Calculations on Pt4CuAl [P21/m] with r2SCAN meta-GGA yield a volume of 14.3 Å³/atom.

Calculations on NaLi5Nb2Si8O24 [P1] with r2SCAN meta-GGA yield a net magnetic moment of 0.00 μB/atom.

Calculations on ScGa5(BO3)6 [P-3] with r2SCAN meta-GGA yield a shear modulus of 110 GPa and a Young's modulus of 281 GPa.

With r2SCAN meta-GGA, we obtain for Al₁₂Zn₁₁Au₈Pd₁₆Zr [P3̄m1] a volume of 14.9 Å³/atom.

Calculations on Ti₇Hf₁₅RhBiO₄₈ [Cmm2] with r2SCANh yield a calculated band gap with spin-orbit coupling of 2.07 eV and an energy above competing phases of 61 meV/atom.

Calculations on a NaAgAl₂(CO₃)₂(OH)₄(101) slab [C2/m] with r2SCAN meta-GGA yield an ionization energy of 5.37 eV.

Calculations on MgAg₂SiSe₃S [Cm] with HSE06 hybrid DFT yield a calculated band gap of 1.95 eV.

Measurements on SnPtLa (Pnma) find a volume of 23.63 Å³/atom (diffraction). Calculations on TiNiSi-type SnPtLa with r2SCAN meta-GGA yield a volume of 24.2 Å³/atom.

Calculations on a Sn₂Cu₃La₃Se₂(321) slab [I2₁3] with r2SCAN meta-GGA (remark: may be polar) yield a surface energy of 0.88 J/m2.

With r2SCAN+rVV10, we obtain for CuCsSiS₃ [P2₁/c] a density of 3.33 g/cm³, an energy above competing phases of 46 meV/atom and a cohesive energy of 4.08 eV/atom.

Calculations on Sc₂CdSeS₃ [R3̄m] with an optimally tuned hybrid (PBE-based) yield a tuned share of exact exchange at short range of 34.9 % and a spread of the Wannier function that it's tuned on of 2.45 Å².

Calculations on Al₂B₃O₈H [Pnma] with HSE06 hybrid DFT yield a calculated least direct gap of 7.26 eV.

Calculations on GaSCl [P3̄m1] with HSE06 hybrid DFT yield a calculated band gap of 3.62 eV.

Calculations on Cr₄SiB₄ [Immm] with DFT (PBEsol) yield a formation energy of -0.53 eV/atom.

Calculations on the (10-10) surface of Pd3Pt3BeTe2 [P-62m] (slab: large) with BEEF-vdW, on RPBE's structures yield an adsorption energy of O by BEEF-vdW of 1.66 eV, an adsorption energy of OH by BEEF-vdW of 0.50 eV and an adsorption energy of O less that of OH by BEEF-vdW of 1.16 eV.

Calculations on Ru₄W₂Ta₃KAs₂ [P4/mmm] with r2SCAN+rVV10 yield a volume of 16.7 Å³/atom.

Calculations on a Ba₂NaKB₁₂Se₂(001) slab [I4̄m2] with r2SCAN meta-GGA yield an ionization energy of 0.99 eV.

With r2SCAN meta-GGA, we obtain for HfGa₂Mg₄Lu₅LaGe₃O₂₄ [C2] a net magnetic moment of 0.00 μB/atom.

Calculations on NbBiRbCs₄O₃ [Cmc2₁] with r2SCAN+rVV10, for its lowest face yield a surface energy of 0.18 J/m² and a work function of 2.13 eV.

Calculations on Hf₂Y₃CsO₉ [R3̄m] with r2SCAN+rVV10 yield a density of 6.88 g/cm³, an energy above competing phases of 64 meV/atom and a cohesive energy of 7.15 eV/atom.

With r2SCAN meta-GGA, we obtain for a neutral Fe vacancy in FeNi2Rh [P4/mmm] (Fe-rich) a formation energy of 2.51 eV.

Calculations on a GaCuGeS₄(001) slab [I4̄] (slab: large) with the study of adsorption in HSE06 (starting from r2SCAN's structures) yield an adsorption energy of CO by HSE06 of -0.71 eV.

Calculations on InLiOF₂ [Pnma] with r2SCAN+rVV10 yield a formation energy of -2.61 eV/atom.

With SCAN, we obtain for Sc₃O [P3̄m1] (remark: the magnetic order is undecided) a largest atomic moment of 0.44 μB, a magnetisation of 0.11 T, a size of the spin polarisation at Fermi level of 1 % and a lead of parallel spins over the best other order of -3 meV per magnetic atom.

With r2SCAN meta-GGA, we obtain for Ge5Se4S [C2/m] a net magnetic moment of 0.00 μB/atom.

Calculations on AlAuZn₂Te₄ [I4̄2m] with r2SCAN meta-GGA yield a density of 6.13 g/cm³, an energy above competing phases of 24 meV/atom and a cohesive energy of 2.84 eV/atom.

With r2SCAN meta-GGA, we obtain for a Mo₃Ti₂HfC₆(112̄2) slab [P6₃22] a surface energy of 2.71 J/m2.

Calculations on Al₃MoSc₂ [R3̄m] with r2SCAN meta-GGA (remark: the magnetic order is undecided) yield a net magnetic moment of 0.00 μB/atom.

With r2SCAN+rVV10, we obtain for CaSrTeSe [P4/nmm] a density of 4.45 g/cm³, an energy above competing phases of 37 meV/atom and a cohesive energy of 4.49 eV/atom.

Experiment gives Rb2Si2O5 (phase not stated) a formation enthalpy of -589.3 kcal/mol (298 K). With r2SCAN meta-GGA, we obtain for rubidium disilicate [Ibam] a formation energy of -2.67 eV/atom.

Calculations on Be2SiC2 [P42/nmc] with r2SCAN+rVV10 yield a formation energy of -0.12 eV/atom.

Calculations on a neutral missing Hg atom in HgBaS₂ [I4/mcm] (Hg-rich) with r2SCAN+rVV10 yield a formation energy of 2.03 eV.